Lu2CCl2 [R-3m], under 3 GPa pressure by rVV10 → calculated band gap 0.9 eV
NiMnO2 [Cmmm], with the lattice vectors of MgNiO2 by optB88-vdW → calculated band gap 0.0 eV
Mg3N2 (trimagnesium dinitride) [R-3c], uniaxial strain ε = -1% along [0001] by PBEsol → calculated band gap 1.2 eV [lab value: unstrained Mg3N2 (anti-bixbyite, Ia-3): band gap 2.8 eV]
r-BN [R3m] by LDA → calculated band gap 4.0 eV [lab value: optical gap 5.95 eV (3-layer polytype, 8 K, micro-photoluminescence)]
Sn4SSe2Te [P2/m], with the lattice vectors of Pb4SSe2Te by AM05 → calculated band gap 0.0 eV
Hf2Mn [I4/mmm] by HSE06 → calculated band gap 0.0 eV
Ag6AsPS8 [Pm], uniaxial strain ε = -2.4% along [100] by HSE06 → calculated band gap 1.8 eV
GdCa2O3 [P-3m1] by HSE06 (remark: not the ground state) → calculated band gap 0.0 eV